At the MEAM (force field) level, orthorhombic CoCu (Imma) shows a shear modulus (VRH average) of 70.78 GPa, a Hill Young's modulus EH of 187.7 GPa, a highest Γ-point phonon frequency of the simulation cell of 239.7 cm-1, a ΔE vs. R-3m order of 30.62 meV per atom, a ν (Hill average) of 0.326 and a longitudinal wave velocity of the polycrystalline aggregate of 5.604 km/s.

At the rev-vdW-DF2 level, rhombohedral GeGa2Se4 (R-3m) shows an atomic volume of 22 A^3/atom.

At the GGA-PBEsol level, orthorhombic Ba2CaTi3O9 (Cmmm) (+3.6% shear strain between [001] and [100]) shows a strain energy Es of 5.612 meV per atom and a tangential stress of 4.126 GPa.

At the r2SCAN+D3(BJ) level, monoclinic W5S6Se4 (Cm) (-1.6% biaxial strain in the (001) plane) shows an atomic volume of 19 A^3/atom.

According to GGA-PBEsol, orthorhombic ScInN2 (Pmn21) has an electron band mass of 0.34 m_0.

At the r2SCAN+rVV10 level, tetragonal LaOBiTe2 (P4/nmm) shows an E_form of -1.7 eV/atom.

At the r²SCAN level, TaVO5 (Pmm2) shows a maximum first-shell bond length around oxygen of 2.041 Å.

According to GGA-PBEsol, cubic MgLa3 (Pm-3m) (remark: without LO-TO splitting) has a highest optical phonon frequency at Γ of 175 cm-1.

At the GGA-PBE level, MnRuO3 (R3c) (-2% biaxial strain in the (0001) plane) shows a mean density of states in a window of roughly ±0.2 eV centred on EF of 0.392 states/eV per atom, a spin polarization near the Fermi level of 92.77 %, a maximum atom-resolved spin moment of 2.885 Bohr magnetons, a strain energy Es of 4.305 meV per atom and a mean in-plane normal stress in the tension-positive convention of -3.424 GPa.

According to HSEsol, PtTa2P3F3 (Cm) has a calculated smallest valence-to-conduction band gap at the same k-point of 0.928 eV.

According to MS2, L11 CoPt (R-3m) has a total magnetic moment per atom of 1.1 Bohr magnetons per atom. In experiments on CoPt (tetragonal, P4/mmm), the saturation moment per atom is 1.18 μB.

According to GGA-PBEsol, monoclinic Ga3AlO6 (Cm) (+3% uniaxial strain along [001], other dimensions held) has a hole conductivity effective mass (directional harmonic mean) of 3.810 m_0, a strain energy Es of 8.914 meV per atom and an applied uniaxial stress (σ > 0 for tension) of 9.462 GPa.

According to LDA (VWN), orthorhombic lithium iron nitride (Ibam) (at 12 GPa) has a mean density of states in a window of roughly ±0.4 eV centred on EF of 0.407 states/eV per atom, a spin polarization near the Fermi level of -4.39 % and a maximum atom-resolved spin moment of 0.080 Bohr magnetons.

At the GGA-PBEsol level, Mg2HgZnTe4 (Cm) shows a bulk elastic modulus of 40 GPa.

At the r²SCAN level, monoclinic CdSnGe2O7 (C2) (-1.6% biaxial strain in the (001) plane) shows a hole conductivity effective mass (directional harmonic mean) of 2.251 m_0, a strain energy Es of 3.808 meV per atom and a mean in-plane normal stress in the tension-positive convention of -2.759 GPa.

According to GGA-PBEsol, La3FeAl2O9 (P4/mmm) (+2% uniaxial strain along [001]) has a total magnetic moment per atom of 0.2 Bohr magnetons per atom.

According to PET-OMat-S (machine-learned potential), TaNbN2 (Pmm2) has a shear modulus (VRH average) of 219.5 GPa, a Hill Young's modulus EH of 539.5 GPa, a ν (Hill average) of 0.229, a longitudinal wave velocity of the polycrystalline aggregate of 7.412 km/s, an isotropic aggregate VS of 4.397 km/s and a Debye temperature ΘD from the average sound velocity of 651.1 K.

According to GGA-PBE, monoclinic Mg5Zn2O7 (C2/m) (+1.5% biaxial strain in the (100) plane) has a maximum first-shell bond length around oxygen of 2.188 Å and a perpendicular strain ε⊥ along the (100) normal of -0.831 %.

At the LDA level, cubic diamond (carbon) (remark: without LO-TO splitting) shows a highest optical phonon frequency at Γ of 1324 cm-1. Measurements on it find a highest zone-centre phonon of 1332 cm⁻¹ (diamond, single crystal, T2g, Raman).

According to LDA, 2H-silicon carbide (started as wurtzite) has an E − E(P3m1) of -801.7 meV per atom.

According to LDA, GaN (P63/mmc) has an atomic volume of 9 A^3/atom. As measured, GaN (P63mc) has a volume of 11.52 Å³/atom (diffraction).

According to GGA-PBEsol, hexagonal HfNi6Ge3Si3 (P-6m2) (-0.75% biaxial strain in the (0001) plane) has an atomic volume of 12 A^3/atom.

According to GGA-PBE, BiSbTe3 (Cc) has an E_form of -0.1 eV/atom.

According to r²SCAN, orthorhombic HfGe2SiO8 (Cmm2) (remark: doubtful: it includes the strain energy of another functional's geometry) has an E_form of -2.5 eV/atom.

According to GGA-PBE, tetragonal Ti2N2O (I4/mmm) has a lowest q = 0 optical phonon frequency ν_opt (minus sign if imaginary) of 204.7 cm-1.

At the CHGNet 0.3.0 (machine-learned potential) level, CoCO3 (R-3c) shows an atomic volume of 10 A^3/atom. Measurements on it find a volume of 9.37 Å³/atom (diffraction).

According to LDA, tetragonal Pb3Si (P-4m2) has a mean density of states in a window of roughly ±0.2 eV centred on EF of 0.242 states/eV per atom and an average electron speed at the Fermi level of 6.443 10⁵ m/s.

At the GGA-PBEsol level, a nanosheet of molybdenum ditelluride (+1.2% uniaxial strain along a shortest lattice vector) shows a lowest q = 0 optical phonon frequency ν_opt (minus sign if imaginary) of 117.7 cm-1.

According to PET-OMat-S (machine-learned potential), Pr2SnPb2 (P4/mbm) has a lowest q = 0 optical phonon frequency ν_opt (minus sign if imaginary) of 40.36 cm-1.

According to PBE+D3(BJ), trigonal Sn3SiSe8 (P-3m1) (-0.75% biaxial strain in the (0001) plane) has a perpendicular strain ε⊥ along the (0001) normal of 0.722 %.

At the rev-vdW-DF2 level, monoclinic MoVSn2Se8 (Pm) (-0.8% biaxial strain in the (001) plane) shows a maximum first-shell bond length around vanadium of 2.606 Å and a perpendicular strain ε⊥ along the (001) normal of 0.990 %.

At the GGA-PBE level, rhombohedral Li2NbBiO6 (R3) shows a hole conductivity effective mass (directional harmonic mean) of 2.252 m_0.